First-principles data

Task: estimate the r²SCAN result for ZrO2 (C2/m).
Answer: average volume per atom 15 Å^3/atom
When ZrO2 (P21/c) is measured, the volume is 11.72 Å³/atom (diffraction).

Task: estimate the PBEsol result for Cu₂Na₂SeTe (P-6m2, no. 187).
Answer: average volume per atom 22 Å^3/atom

Q: What does HSE06 give for ordered Si₀.₅Ge₀.₅ (P3m1, no. 156) (pressurized to 4.5 GPa)?
A: The average volume per atom is 20 Å^3/atom.

Q: What does r²SCAN give for F₂FeO₂Sr₂ (I4/mmm, no. 139)?
A: The average volume per atom is 15 Å^3/atom.

Task: estimate the HSE06 result for InYO2 (P63/mmc).
Answer: average volume per atom 17 Å^3/atom

Task: estimate the r²SCAN result for Lu2InSn3O6 (C2/m) (-2% biaxial strain in the (010) plane).
Answer: average volume per atom 16 Å^3/atom

Q: What does PBEsol+U give for gallium vanadate (GaVO₄) (I-4, no. 82)?
A: The average volume per atom is 20 Å^3/atom.

Task: estimate the r2SCAN+rVV10 result for vanadium ditelluride (VTe₂) (P-3m1, no. 164).
Answer: average volume per atom 26 Å^3/atom
As measured, VTe2 (C2/m) has a volume of 24.47 Å³/atom (diffraction).